Task: estimate the PBEsol, from the optical spectrum result for trigonal CaMg₇B₂ (space group P3m1) (wavelength: 633, thickness: 10).
Answer: ωp,intra 5.02 eV

Measurements on BiNbO4 (P-1) find a volume of 13.55 Å³/atom (diffraction).
Task: estimate the r2SCAN+D3 result for monoclinic BiNbO₄ (space group Cc).
Answer: cell volume per atom 14 Å³ per atom

Q: What does at 0 K, r2SCAN+rVV10 give for orthorhombic Na₇TaAs₄ (space group Pmn2₁)?
A: The maximum clamped Pockels coefficient r^S is 4.37 pm/V, the n³r^S in the optimum orientation is 73.5 pm/V and the maximum ratio of clamped n³r to the dielectric constant in the field direction is 5.57 pm/V.

Task: estimate the DFT-r2SCAN result for orthorhombic UCoC₂ (space group Amm2).
Answer: cell volume per atom 12 Å³ per atom

Task: estimate the r2SCAN, of the electrons alone, at long wavelengths result for monoclinic BiCl₂F (space group P2₁/m).
Answer: birefringence magnitude 0.280 and optical index n 2.147

Task: estimate the DFT-r2SCAN result for Hg6(PF6)Te4F3 (space group P3m1).
Answer: calculated Kane energy at the minimum direct band gap 0.58 eV

Q: What does DFT-HSE06 give for Tl3OCl (space group Pm-3m)?
A: The density ρ is 7.50 g/cc and the formation energy with respect to competing phases is 304 meV/atom.

Q: What does DFT-HSE06 give for tetragonal Li₂CuAlSb₂ (space group P4̄m2)?
A: The calculated smallest direct gap is 1.03 eV and the density ρ is 4.80 g/cc.